crystal & space group & observed & method & remark & result \\
\hline
Al$_2$Se$_3$ & R-3c & Al2Se3 (α): density 3.91 g/cm³ & r2SCAN & - & density 4.703 g/cm³; mean distance to the nearest neighbour 2.521 Å; lattice constant a 6.406 Å; lattice constant c 17.34 Å; mean distance from the Al site to its 6 nearest neighbours 2.561 Å \\
Ti$_2$Ta$_2$C$_3$ & R3m & - & r2SCAN & - & density 9.806 g/cm³; mean distance to the nearest neighbour 2.142 Å; lattice constant a 3.116 Å; lattice constant c 29.82 Å; mean distance from the Ti site to its first shell of neighbours 2.168 Å \\
Sn$_2$Zn$_2$PAs$_3$ & C2 & - & HSE06 & - & density 5.221 g/cm³; mean distance to the nearest neighbour 2.464 Å; lattice constant a 13.04 Å; lattice constant b 5.837 Å; lattice constant c 5.823 Å; β of the conventional cell 116.4 ° \\
RbClF6 & R-3m & - & r2SCAN & - & density 3.107 g/cm³; mean distance to the nearest neighbour 1.942 Å; lattice constant c 7.416 Å; mean distance from the Cl site to its 6 nearest neighbours 1.795 Å \\
GaIn$_3$Au$_4$Hf$_4$ & P-43m & - & HSE06 & - & density 12.22 g/cm³; mean distance to the nearest neighbour 2.748 Å; lattice constant a 6.386 Å; mean distance from In to its 4 nearest neighbours 2.783 Å; mean distance from Ga to its 4 nearest neighbours 2.712 Å \\
NaCl-type BAs & - & BAs (zincblende, F-43m): density 5.22 g/cm³ (300 K) & r2SCAN & - & density 5.852 g/cm³; mean distance to the nearest neighbour 2.300 Å; lattice constant a 4.600 Å; shortest distance from B to another atom 2.300 Å \\
Ta6V2CrCo3 & Immm & - & r2SCAN & doubtful & density 13.25 g/cm³; mean distance to the nearest neighbour 2.668 Å; lattice constant a 4.374 Å; lattice constant b 6.177 Å; lattice constant c 13.14 Å; mean distance from Cr to its 8 nearest neighbours 2.663 Å \\
CuCa$_2$O$_2$I & R-3m & - & r2SCAN & - & density 4.035 g/cm³; mean distance to the nearest neighbour 2.222 Å; lattice constant a 3.861 Å; lattice constant c 28.94 Å; mean distance from the I site to its 6 nearest neighbours 3.304 Å \\
TiMgF$_6$ & C2/m & - & PBEsol & - & density 2.708 g/cm³; mean distance to the nearest neighbour 1.881 Å; lattice constant b 5.448 Å; β of the conventional cell 125.3 °; mean distance from the Mg site to its 6 nearest neighbours 1.986 Å \\
HfTe3 & P21/m & a = 5.88, b = 3.9, c = 10.063 Å (monoclinic ZrSe3-type, 295 K, powder XRD, on the paper's own axes) & r²SCAN+D3(BJ) & - & density 7.996 g/cm³; mean distance to the nearest neighbour 2.870 Å; lattice constant a 5.907 Å; lattice constant b 3.926 Å; lattice constant c 10.15 Å; β of the conventional cell 97.83 ° \\
BaS & P63/mmc & BaS (Fm-3m): density 4.25 g/cm³ & r2SCAN & - & density 4.315 g/cm³; mean distance to the nearest neighbour 3.199 Å; lattice constant a 4.402 Å; lattice constant c 7.767 Å; mean distance from the S site to its 6 nearest neighbours 3.199 Å \\
Cd6SeSTe4 & C2 & - & HSE06 & - & density 6.213 g/cm³; mean distance to the nearest neighbour 2.740 Å; lattice constant a 21.67 Å; lattice constant b 4.531 Å; lattice constant c 7.521 Å; β of the conventional cell 110.3 ° \\
Sr4PbTeSe4 & I4/m & - & r2SCAN & - & density 5.207 g/cm³; mean distance to the nearest neighbour 3.105 Å; lattice constant a 10.04 Å; lattice constant c 6.332 Å; mean distance from Se to its 6 nearest neighbours 3.156 Å; mean distance from Te to its 6 nearest neighbours 3.245 Å \\
Ga$_3$BSb$_4$ & R3m & - & r2SCAN & - & density 5.618 g/cm³; mean distance to the nearest neighbour 2.510 Å; lattice constant a 4.187 Å; lattice constant c 41.29 Å; mean distance from the Sb site to its first shell of neighbours 2.565 Å \\
GaInZn$_2$Ti$_2$ & P-6m2 & - & r2SCAN & - & density 6.961 g/cm³; mean distance to the nearest neighbour 2.611 Å; lattice constant a 4.350 Å; lattice constant c 5.984 Å; mean distance from the Zn site to its 11 nearest neighbours 2.824 Å \\
Hg$_3$CdSeS$_2$Te & Cm & - & r2SCAN & - & density 7.052 g/cm³; mean distance to the nearest neighbour 2.612 Å; lattice constant a 8.696 Å; lattice constant b 8.678 Å; lattice constant c 6.146 Å; β of the conventional cell 90.29 ° \\
GeZr2S3Se3 & P3m1 & - & r²SCAN+rVV10 & - & density 4.689 g/cm³; mean distance to the nearest neighbour 2.569 Å; lattice constant a 3.657 Å; lattice constant c 17.98 Å; mean distance from the Ge site to its 6 nearest neighbours 2.533 Å \\
IrVGe & F-43m & - & r2SCAN & - & density 10.77 g/cm³; mean distance to the nearest neighbour 2.510 Å; lattice constant a 5.797 Å; mean distance from the Ir site to its 8 nearest neighbours 2.510 Å \\
Ru$_2$YSrGe$_2$ & P4mm & - & r2SCAN & - & density 6.652 g/cm³; mean distance to the nearest neighbour 2.684 Å; lattice constant a 4.316 Å; lattice constant c 7.021 Å; mean distance from the Y site to its 9 nearest neighbours 3.022 Å \\
Ba$_4$SSe$_3$ & P4/mmm & - & r2SCAN & - & density 4.744 g/cm³; mean distance to the nearest neighbour 3.265 Å; lattice constant a 4.662 Å; lattice constant c 13.18 Å; mean distance from the Ba site to its 6 nearest neighbours 3.296 Å \\
RbYO2 & R-3m & a = 3.48, c = 19.5 Å (α-NaFeO2 type) & PBEsol & - & density 5.121 g/cm³; mean distance to the nearest neighbour 2.447 Å; lattice constant a 3.462 Å; lattice constant c 19.34 Å; mean distance from the Y site to its 6 nearest neighbours 2.300 Å \\
LiKO & I4/mmm & - & HSE06 & - & density 1.738 g/cm³; mean distance to the nearest neighbour 2.089 Å; lattice constant a 9.427 Å; lattice constant c 5.335 Å; mean distance from the Li site to its 2 nearest neighbours 1.770 Å \\
Cd$_2$ZnMn$_6$V$_3$ & Cmmm & - & r2SCAN & doubtful & density 6.938 g/cm³; mean distance to the nearest neighbour 2.650 Å; lattice constant a 4.448 Å; lattice constant b 13.34 Å; lattice constant c 6.233 Å; mean distance from Zn to its 14 nearest neighbours 2.931 Å \\
CaGeSi & Imma & - & PBEsol & - & density 4.034 g/cm³; mean distance to the nearest neighbour 2.823 Å; lattice constant a 5.231 Å; lattice constant b 5.724 Å; lattice constant c 7.741 Å; mean distance from the Ge site to its 6 nearest neighbours 2.780 Å \\